hexagonal gadolinium cadmium aluminum sulfide (Gd3CdAlS7) (space group P6_3) by r2SCAN meta-GGA -> largest spin moment within a sphere 6.98 μB, mean spin splitting in the top 1 eV of filled states 0.009 eV, mean spin splitting in the bottom 1 eV of empty states 0.006 eV, best other order less best altermagnet 0.0 meV per magnetic atom
monoclinic CaFe2O2(AsO4)2 (space group C2/m) by r2SCAN+U -> largest spin moment within a sphere 3.32 μB, best other order less best altermagnet -38 meV per magnetic atom
tetragonal calcium manganese silicide (CaMnSi) (space group P4/nmm) by r2SCAN meta-GGA -> largest spin moment within a sphere 3.75 μB [experiment: ordered moment = 3.27 μB (powder, for Mn, neutron diffraction)]
tetragonal lead europium telluride (PbEuTe2) (space group P4/mmm) by r2SCAN+rVV10 -> largest spin moment within a sphere 6.89 μB